ITl, two-dimensional structure | DFT-LDA (remark: without LO-TO splitting) | maximum zone-center phonon frequency (no LO-TO splitting): 93 cm⁻¹
ZrS3, sheet | DFT (PBEsol) | mean distance to the closest neighbouring atom: 2.334 Å | thickness excluding van der Waals radii: 5.861 Å | a: 3.603 Å | b lattice parameter: 5.083 Å | average of the 8 shortest interatomic distances from the Zr site: 2.619 Å
tetragonal Bi₂Pd | r²SCAN+rVV10 | V/N: 24.7 Å³/atom; vs experiment: volume 24.46 Å³/atom (diffraction)
AlN₂Sc in P4/mmm, tetragonal, pressure: 6 GPa | DFT (PBE) (remark: doubtful) | mean clamped-ion dielectric constant: 9.493
wurtzite BP | SevenNet-l3i5 (machine-learned potential) | ΔH_f: -0.42 eV/atom; vs experiment: BP (F-43m): formation enthalpy -115 kJ/mol (give or take 0.024, from β-rhombohedral boron and white phosphorus, at 298 K, by fluorine combustion calorimetry)
AlCu₂GaO₄ in C2/m, monoclinic | mBJ (remark: doubtful) | hole conductivity effective mass (directional harmonic mean): 3.040 m₀
AlBiO₃ in R3m, rhombohedral | DFT (PBE) | V/N: 11.5 Å³/atom
MoS₄W in Pm, monoclinic, (001)-plane biaxial strain: +1% | GFN1-xTB (tight binding) | V/N: 17.5 Å³/atom
SSb₂Te₂, two-dimensional structure, biaxial in-plane strain ε = +2.4% | DFT (PBE) | calculated band-gap energy: 0.70 eV
zircon-type O₄PSc in I4₁/amd, tetragonal, (001)-plane biaxial strain: +1% | MACE-MPA-0 (machine-learned potential) | V/N: 11.1 Å³/atom; vs experiment: unstrained O4PSc (I41/amd): volume 10.43 Å³/atom (diffraction)
SnTi₆Zn in P6̄m2, hexagonal | DFT (PBEsol) | a: 5.718 Å | cell parameter along the c axis: 4.671 Å | volumetric mass density: 5.918 g/cm³ | mean distance to the closest neighbouring atom: 2.850 Å | distance from titanium to the closest atom in its first coordination shell: 2.838 Å | distance from titanium to the furthest atom in its first coordination sphere: 2.879 Å
BiInTe₃, two-dimensional structure | HSE06@PBE | calculated direct band gap: 0.755 eV
Ge₂N₄Si in Imma, orthorhombic, (001)-plane biaxial strain: -3% | DFT (PBE) | distance from germanium to the furthest atom in its first coordination sphere: 2.030 Å | out-of-plane strain ε_⊥ for the (001) orientation: 2.456 %
GeS₄Y₂ in I4̄m2, tetragonal | HSE06@PBE | calculated direct band gap: 1.955 eV
AgMo₃S₃ in P6₃/m, hexagonal | PET-MAD-S 1.6 (machine-learned potential) | V/N: 18.2 Å³/atom
CuSnO2 in P4mm | PBE+D3(BJ) | V/N: 15.1 Å³/atom